Lattice thermal conductivity at 300 K: theory against experiment

half-Heusler VFeSb
- calculated, PET-MAD-S 1.6 (machine-learned potential): 17.67 W/(m K)
- calculated, PET-OMat-S+D3(BJ) (machine-learned potential): 24.67 W/(m K)
- calculated, r2SCAN meta-GGA: 26.53 W/(m K)
- calculated, PET-OMat-S (machine-learned potential): 19.08 W/(m K)
- calculated, DFT (PBEsol): 23.91 W/(m K)
- lab: 13 W/(m K) (thermal conductivity, 300 K)

scheelite LiYF4
- calculated, Boltzmann equation in the hybrid HSE06: 5.3 W/(m K)
- calculated, Boltzmann equation in r2SCAN: 5.69 W/(m K)
- calculated, r2SCAN meta-GGA: 5.7 W/(m K)
- calculated, Boltzmann equation in PET-MAD, on a structure that the potential relaxed and DFT didn't, by the Boltzmann equation in a learned potential: 5.69 W/(m K)
- calculated, Slack's formula on r2SCAN's elastic constants: 2.4 W/(m K)
- lab: 6 W/(m K) (thermal conductivity, single crystal)

TlSbTe2 (R-3m)
- calculated, r2SCAN+rVV10: 1.1 W/(m K)
- lab: 0.6 W/(m K) (thermal conductivity, α-NaFeO2 type, lattice part)

pyrite-type RuS2 (Pa-3)
- calculated, DFT (PBEsol): 37.03 W/(m K)
- calculated, r2SCAN meta-GGA: 29 W/(m K)
- calculated, Boltzmann equation in r2SCAN: 29.2 W/(m K)
- calculated, PET-OMat-S (machine-learned potential): 29.48 W/(m K)
- lab: 20 W/(m K) (thermal conductivity, polycrystal, 300 K)

alpha-GeTe (R3m)
- calculated, PET-MAD-S 1.6 (machine-learned potential): 4.054 W/(m K)
- calculated, Boltzmann equation in PET-MAD, on a structure that the potential relaxed and DFT didn't, by the Boltzmann equation in a learned potential: 4.2 W/(m K)
- calculated, Boltzmann equation in r2SCAN+rVV10: 3.96 W/(m K)
- calculated, r2SCAN+rVV10: 4 W/(m K)
- calculated, Boltzmann equation in the hybrid HSE06, by the Boltzmann equation in HSE06: 4.24 W/(m K)
- calculated, PET-OMAD-S (machine-learned potential): 5.888 W/(m K)
- calculated, DFT (PBEsol): 4.087 W/(m K)
- calculated, r2SCAN meta-GGA: 3.365 W/(m K)
- lab: 8 W/(m K) (thermal conductivity, 300 K)
- lab: 4.4 W/(m K) (thermal conductivity)

perovskite BaSnO3
- calculated, Boltzmann equation in the hybrid HSE06: 8 W/(m K)
- calculated, Boltzmann equation in r2SCAN+rVV10: 9.09 W/(m K)
- calculated, r2SCAN meta-GGA: 8.4 W/(m K)
- calculated, Boltzmann equation in the hybrid HSE06, by the Boltzmann equation in HSE06: 7.95 W/(m K)
- calculated, Boltzmann equation in r2SCAN: 8.42 W/(m K)
- calculated, Boltzmann equation in PET-MAD, on a structure that the potential relaxed and DFT didn't, by the Boltzmann equation in a learned potential: 8.9 W/(m K)
- lab: 13.2 W/(m K) (thermal conductivity, single crystal, 300 K, 3-omega)
- lab: 9.7 W/(m K) (thermal conductivity, ceramic, 298 K, 95% dense, laser flash)

KZnF3 (Pm-3m)
- calculated, Boltzmann equation in PET-MAD, on a structure that the potential relaxed and DFT didn't, by the Boltzmann equation in a learned potential: 3.46 W/(m K)
- lab: 5.5 W/(m K) (thermal conductivity, 295 K)

CsNiCl3-type CsCdBr3
- calculated, Slack's formula on r2SCAN+rVV10's elastic constants: 0.2 W/(m K)
- lab: 0.3 W/(m K) (thermal conductivity, hexagonal, 298 K)

L12 Ni3Al
- calculated, r2SCAN meta-GGA: 20 W/(m K)
- lab: 29.08 W/(m K) (thermal conductivity, polycrystal, 300 K, annealed, residual resistivity 2.44 uohm cm)
- lab: 28.85 W/(m K) (thermal conductivity, L1_2)
- lab: 29 W/(m K) (thermal conductivity)
- lab: 30.13 W/(m K) (thermal conductivity, polycrystal, 300 K, annealed, residual resistivity 1.64 uohm cm)

B1 KCl
- calculated, r2SCAN+rVV10: 6.9 W/(m K)
- calculated, Boltzmann equation in r2SCAN+rVV10: 6.9 W/(m K)
- lab: 6.53 W/(m K) (thermal conductivity, single crystal, 285 K, artificial crystal)
- lab: 7 W/(m K) (thermal conductivity, 273 K)
- lab: 6.5 W/(m K) (thermal conductivity)
- lab: 7.1 W/(m K) (thermal conductivity, 300 K)

CrB-type NbB
- calculated, r2SCAN meta-GGA: 230 W/(m K)
- lab: 15.6 W/(m K) (thermal conductivity, 300 K)

zinc-blende BP
- calculated, PET-OMAD-S (machine-learned potential): 443.7 W/(m K)
- calculated, Boltzmann equation in PET-MAD, on a structure that the potential relaxed and DFT didn't, by the Boltzmann equation in a learned potential: 451.8 W/(m K)
- calculated, Boltzmann equation in PBEsol: 502.3 W/(m K)
- calculated, r2SCAN meta-GGA: 470 W/(m K)
- calculated, Boltzmann equation in the hybrid HSE06, by the Boltzmann equation in HSE06: 554.7 W/(m K)
- calculated, PET-OMat-S (machine-learned potential): 409.3 W/(m K)
- calculated, Boltzmann equation in r2SCAN: 470 W/(m K)
- calculated, DFT (PBEsol): 504.6 W/(m K)
- lab: 4.6 W/(cm K), or 460 W/(m K) (thermal conductivity, zincblende)

Ru2TiGe (Fm-3m)
- calculated, r2SCAN meta-GGA: 26 W/(m K)
- lab: 11.2 W/(m K) (thermal conductivity, polycrystal, 300 K, less the electrons' part, PPMS thermal transport)

Cu2SiS3 (Cmc21)
- calculated, r2SCAN meta-GGA: 6 W/(m K)
- calculated, Boltzmann equation in r2SCAN: 6 W/(m K)
- calculated, Boltzmann equation in r2SCAN+rVV10: 6.44 W/(m K)
- calculated, PET-OMAD-S (machine-learned potential): 4.376 W/(m K)
- calculated, DFT (PBEsol): 6.991 W/(m K)
- calculated, PET-OMat-S (machine-learned potential): 3.014 W/(m K)
- lab: 2.3 W/(m K) (thermal conductivity, high-temperature allotrope, polycrystal, 298 K)

α-Mn3O4
- calculated, r2SCAN+U: 13 W/(m K)
- calculated, Slack's formula on r2SCAN+U's elastic constants: 3.09 W/(m K)
- lab: 7.23 W/(m K) (thermal conductivity, ceramic, 310.9 K, bulk density 4.21 g/cm3)

B1 KF
- calculated, r2SCAN meta-GGA: 6.3 W/(m K)
- lab: 7.11 W/(m K) (thermal conductivity, at 0 or 20 C)
- lab: 7.07 W/(m K) (thermal conductivity, 273 K)
- lab: 7.1 W/(m K) (thermal conductivity, 273 K, sample pressed at 8000 atm)